Calculated properties

ordered PbSe$_{0.5}$Te$_{0.5}$ (R$\bar{3}$m) (P = 1 GPa) was studied in AM05, where its cell volume per atom equals 31.1 Å³/atom. Experiment gives Hg3PO4Cl (P213) a volume of 15.83 Å³/atom (diffraction). Hg3PO4Cl (P213) was studied in PBEsol, where its cell volume per atom equals 16.1 Å³/atom. Within PET-OMat-S (machine-learned potential), GaIn$_2$BN$_4$ (Pm) is found to have a cell volume per atom of 12.4 Å³/atom. Within PBEsol, Rb$_2$SeCl$_3$I$_3$ (R3m) (P = 2 GPa) is found to have a cell volume per atom of 31.0 Å³/atom. GaAl$_5$P$_3$As$_3$ (P3m1) ((0001) plane strained biaxially by +2%) was studied in LDA, where its cell volume per atom equals 21.7 Å³/atom. Cd$_2$PCl (R$\bar{3}$m) was studied in PBE, where its cell volume per atom equals 23.1 Å³/atom. Within vdW-DF, Mo3ReS8 (#44) (biaxially strained by -0.5% in the (010) plane) is found to have a cell volume per atom of 19.8 Å³/atom. Measurements on RbAuC2N2 (C2/c) find a volume of 22.07 Å³/atom (diffraction). Within PBE, RbAuC$_2$N$_2$ (R$\bar{3}$) is found to have a cell volume per atom of 27.3 Å³/atom. L10 PdFe (P4/mmm) (spins alternating (001) planes) was studied in PBEsol, where its cell volume per atom equals 13.2 Å³/atom. AlInGa2O6 (#146) was studied in PBEsol, where its cell volume per atom equals 10.2 Å³/atom. AuAgSn$_8$ (C222) was studied in PET-OMat-S (machine-learned potential), where its cell volume per atom equals 26.5 Å³/atom. CuAu-I Ga$_{0.5}$Al$_{0.5}$As ((001) plane strained biaxially by -2%) was studied in LDA, where its cell volume per atom equals 21.8 Å³/atom.